Simulation summary

crystal & space group & system & measured & method & calculated E_gap [eV] \\
\hline
strontium tin oxide & R-3 & - & SrSnO3 (Pnma): band gap = 3.9 eV (powder, 295 K, UV-Vis-NIR reflectance) & HISS & 5.43 \\
Al2BPAs2 & P3m1 & (0001)-plane biaxial strain: +0.5% & - & HSE06 & 1.09 \\
Mo4IrRh3 & I4/mmm & - & - & LDA & 0.00 \\
BaSr3Ni4Si4 & I4mm & at 1 GPa & - & HSEsol+SOC & 0.00 \\
LiSb3O4F2 & Amm2 & - & - & AK13 & 3.29 \\
CuNiO2 & C2/m & (001)-plane biaxial strain: -1% & CuNiO2 (phase not stated): band gap = 2.4 eV (sol-gel film, grain size 115 nm) & N12 & 0.00 \\
RbTlAu2Te2 & C2/m & - & - & HSE03 & 0.00 \\
SrCa2Ga & P4/mmm & - & - & r2SCAN+rVV10 & 0.00 \\
AlNi & R-3m & - & AlNi (CsCl structure, Pm-3m): band gap = 0 eV (metallic, no gap) & PBEsol+DMFT & 0.00 \\
wurtzite zinc monosulfide & P6_3mc & applied [1-100]–[0001] shear of +4.5% & unstrained ZnS (2H, P63mc): band gap = 3.91 eV (2 K, gap at Gamma) & HSE06 & 3.27 \\
Na2MgCl4 & Cmmm & - & - & LAK & 6.25 \\
MnAlSi & I4mm & - & - & LDA & 0.46 \\